DFT results

MgHfZn11 in C2/m, no. 12
functional: r2SCAN
mean atomic volume: 15.0 Å³ per atom

Cr2RhTe4 in Fdd2
functional: r2SCAN
mean atomic volume: 24.1 Å³ per atom

Gd3Ni2 in C2/m, no. 12
functional: r2SCAN
mean atomic volume: 23.1 Å³ per atom
experiment: volume 23.18 Å³/atom (293 K, diffraction)

C12H11Br2NO4 in P-1, no. 2
functional: r2SCAN+rVV10
mean atomic volume: 10.9 Å³ per atom

InGa14Sn in Amm2, no. 38
functional: r2SCAN
mean atomic volume: 20.4 Å³ per atom

Cu3Ag4 in I4/mmm
functional: r2SCAN
mean atomic volume: 14.8 Å³ per atom

Y3CoAl3Ge2 in P-62m
functional: r2SCAN
mean atomic volume: 19.1 Å³ per atom

Tl2Re3S6 in C2/c, no. 15
functional: r2SCAN
mean atomic volume: 22.1 Å³ per atom